Computed values

Calculations on Ga$_{2}$SiO$_{5}$ in Pnma with MACE-MPA-0 (machine-learned potential) yield a volume of 12 Å³/atom.

Calculations on C10H2Cl2O2S2 in P21/c with r²SCAN+D3(BJ) yield a volume of 14 Å³/atom. As measured, it has a volume of 14.55 Å³/atom (100 K, diffraction).

Calculations on FeCoMn in Pnma with HSE06 yield a volume of 10 Å³/atom.

With r2SCAN, we obtain for Hf$_{2}$Zr$_{6}$ON in Fm$\bar{3}$m (uniaxially strained by +1% along [110]) a volume of 19 Å³/atom.

Calculations on Nb$_{8}$Al in I4/mmm with PBEsol yield a volume of 17 Å³/atom.

Calculations on Ga$_{3}$N$_{2}$As in R3 (at a pressure of 3 GPa) with PBEsol yield a volume of 14 Å³/atom.

With r²SCAN+D3(BJ), we obtain for C$_{2}$H$_{7}$N$_{3}$S$_{2}$ in P$\bar{1}$ a volume of 10 Å³/atom.

Calculations on KMnBiCl$_{6}$ in P312 with PET-OMat-S (machine-learned potential) yield a volume of 32 Å³/atom.

With PBEsol, we obtain for Cu$_{5}$Si in C2/m a volume of 11 Å³/atom.

With rVV10, we obtain for VMo$_{3}$S$_{7}$Se in Cm a volume of 19 Å³/atom.

With SCAN, we obtain for PbTe in P6$_{3}$/mmc (uniaxially strained by +2% along [0001]) a volume of 35 Å³/atom. Measurements on unstrained PbTe (Fm-3m) find a volume of 29.18 Å³/atom (diffraction).

Calculations on Cs5AuO2Se in P4/mmm with PBEsol yield a volume of 36 Å³/atom.

Calculations on Zn$_{2}$SiO$_{4}$-V (+1.5% biaxial strain parallel to (001)) with HSE06 yield a volume of 10 Å³/atom. In experiments on unstrained Zn2SiO4 (Imma), the volume is 9.90 Å³/atom (diffraction).

With r²SCAN+rVV10, we obtain for ZrPd$_{8}$ in I4/mmm a volume of 15 Å³/atom.

Calculations on C$_{2}$N$_{2}$S$_{3}$ in Pnma with HSE06+D3(BJ) yield a volume of 19 Å³/atom. Experiment gives it a volume of 19.37 Å³/atom (diffraction).

Calculations on FeCo$_{2}$Ga$_{4}$ in I4/mmm (-2.4% biaxial strain parallel to (001)) with PBEsol yield a volume of 13 Å³/atom.

With AM05, we obtain for Sr$_{2}$NiPt$_{3}$Si$_{4}$ in P$\bar{4}$m2 a volume of 18 Å³/atom.

Calculations on MoCoGe in Pnma (at a pressure of 6 GPa) with PBEsol yield a volume of 13 Å³/atom.

With r2SCAN, we obtain for ordered Mg$_{0.25}$Cd$_{0.75}$Po in P$\bar{4}$3m a volume of 38 Å³/atom.

With MACE-MPA-0 (machine-learned potential), we obtain for Bi2RuFeO6 in Cm a volume of 14 Å³/atom.

Calculations on Y$_{6}$Al$_{2}$CN in P4/mmm with OFR2 yield a volume of 22 Å³/atom.

Calculations on LiF$_{2}$H in R$\bar{3}$m (+3% biaxial strain parallel to (11$\bar{2}$0)) with rSCAN yield a volume of 8 Å³/atom.

With r2SCAN, we obtain for Ru$_{6}$Al$_{4}$SiGe in C2/m (uniaxially strained by -0.5% along [100]) a volume of 13 Å³/atom.

With r²SCAN+D3(BJ), we obtain for CSe$_{2}$ in Cmce (at a pressure of 0.5 GPa) a volume of 27 Å³/atom.

Calculations on HfMoSiC3 in P3m1 with r2SCAN yield a volume of 13 Å³/atom.

Calculations on 3R-TaS$_{2}$ with rev-vdW-DF2 yield a volume of 19 Å³/atom. When TaS2 (Fmm2) is measured, the volume is 35.06 Å³/atom (diffraction).

With HSE12+SOC, we obtain for Ti$_{2}$MnRh$_{2}$NiGa$_{2}$ in P$\bar{4}$m2 a volume of 13 Å³/atom.

Calculations on CClN in Pmmn with r²SCAN+D3(BJ) yield a volume of 20 Å³/atom. When CClN (Pmmn) is measured, the volume is 21.63 Å³/atom (diffraction).

With HSE06, we obtain for Nb$_{5}$C$_{4}$N in R$\bar{3}$m (at a pressure of 5 GPa) a volume of 11 Å³/atom.

Calculations on alpha-WCl$_{6}$ (at a pressure of 3 GPa) with r²SCAN+rVV10 yield a volume of 22 Å³/atom. Experiment gives WCl6 (R-3) at ambient pressure a volume of 25.50 Å³/atom (diffraction).

Calculations on CdAl$_{4}$Sb$_{4}$Se in R3m with PBEsol yield a volume of 29 Å³/atom.

Calculations on Ti$_{3}$Co$_{3}$GeSi$_{2}$ in P$\bar{6}$ with PBEsol yield a volume of 13 Å³/atom.